Computed values

We ran hybrid DFT (HSE06) on pyrite-type RuS2 and found that its calculated band gap E_g is 1.73 eV. Experimentally, it has a band gap of 1.4 eV.
We ran hybrid DFT (HSE06) on cristobalite-like BO4P and found that its calculated band gap E_g is 9.48 eV.
We ran DD-r²SCANH with spin-orbit coupling on tetragonal Ga2MgN4Sn (I-42m, #121) and found that its calculated band gap E_g is 2.80 eV.
When triclinic Ca16F7N8Se (P-1, #2) is calculated with hybrid DFT (HSE06), the calculated band gap E_g is 0.61 eV.
We ran hybrid DFT (HSE06) on hexagonal Hf3N2Si (P6_3/mmc, #194) and found that its calculated band gap E_g is 0.00 eV.
When RbAlSiO4 (Pna21) is calculated with DD-RSH-CAM with spin-orbit coupling, the calculated band gap E_g is 9.18 eV.
We ran hybrid DFT (HSE06) on triclinic Ir7MoN16 (P1, #1) and found that its calculated band gap E_g is 0.25 eV.
We ran DFT (r2SCAN) on trigonal O88SnSr7Ta32 (P312, #149) and found that its calculated band gap E_g is 2.84 eV.
We ran DFT (r2SCAN) on orthorhombic GeNa2O3 (Cmc2_1, #36) and found that its calculated band gap E_g is 3.78 eV.
When monoclinic BiMgSe4Y (P2/m, #10) (start: r²SCAN) is calculated with GW (G₀W₀@r²SCAN), the calculated band gap E_g is 2.04 eV.
We ran r²SCANh on Ruddlesden-Popper Ba2O4Sn and found that its calculated band gap E_g is 4.37 eV.
We ran G0W0 with spin-orbit coupling on beta-Ga2Se3 (Cc, #9) and found that its calculated band gap E_g is 2.44 eV. In the lab, Ga2Se3 (Cc) shows a band gap of 2.04 eV (β, 77 K, indirect, electroabsorption).
When monoclinic C6N4 (P2_1/c, #14) is calculated with r²SCAN+rVV10, the calculated band gap E_g is 2.25 eV.
When orthorhombic O5V2 (Pnma, #62) is calculated with DFT (r2SCAN), the calculated band gap E_g is 2.38 eV. Measurements on O5V2 (orthorhombic alpha-O5V2, Pmmn) find an optical gap of 2.47 eV (powder, UV-Vis absorption).
We ran r²SCAN+U on triclinic Cu16GaO24Sr7 (P1, #1) and found that its calculated band gap E_g is 0.54 eV.
We ran hybrid DFT (HSE06) on ZnSb2 (P43212) and found that its calculated band gap E_g is 1.36 eV.